Computed values

| Compound | Space group | Case | lab value | Method | Remark | Result |
|---|---|---|---|---|---|---|
| cubic TiFeLa2S6 | Fm-3m | at 6 gigapascals | - | r²SCAN | - | atomic volume 18.6 Å³/atom |
| ZrCuSiAs-type MnLaAsO | - | at 4 gigapascals | - | CHGNet 0.3.0 (machine-learned potential) | - | atomic volume 19.0 Å³/atom |
| monoclinic Ti3W4ZrSi8 | Pm | uniaxial strain ε = -0.75% along [100] | - | MACE-MPA-0 (machine-learned potential) | doubtful: it relaxed to a cell whose proportions differ from the given one's by over 8% | atomic volume 14.7 Å³/atom |
| Ba2ZrSnO6 | P4/mmm | - | BaZr0.5Sn0.5O3 (alloy, Pm-3m): band gap = 4.2 eV (UV-vis diffuse reflectance at room temperature) | mBJ | - | calculated E_g 3.48 eV |
| CsRbPb2I6 | P4/mmm | - | - | r²SCAN | doubtful: it includes the strain energy of another functional's geometry | E_form -1.28 eV/atom |
| In6Ga2Te7S | Amm2 | - | - | PBEsol | - | E_form -0.30 eV/atom |
| orthorhombic AsNbO4 | Cmcm | - | - | LDA+U | - | directionally averaged hole effective mass (harmonic mean) 0.462 m₀ |
| cubic MgHgPtGd | F-43m | at 1.5 gigapascals | - | PBEsol+U | - | magnetic moment 1.81 Bohr magnetons per atom |
| monoclinic AlGaO3 | - | - | - | MACE-MPA-0 (machine-learned potential) | - | E_form -2.57 eV/atom |
| Ta4WTiC6 | P3m1 | - | - | PBEsol | - | density of electronic states g(E) within roughly 0.4 eV on either side of the Fermi level 0.317 states/eV per atom |
| trigonal MoZrN2 | P-3m1 | 62% unlike-species pairs, P-3m1 ordering | - | PBEsol | - | theoretical density 8.210 g/cm^3; ⟨d_NN⟩ 2.212 Å; lattice constant a 5.900 Å; lattice constant c 5.776 Å |
| orthorhombic Zn2Hg2CdTe5 | Imm2 | - | - | Stillinger-Weber (force field) | without LO-TO splitting | ω_max(Γ) 267 cm-1 |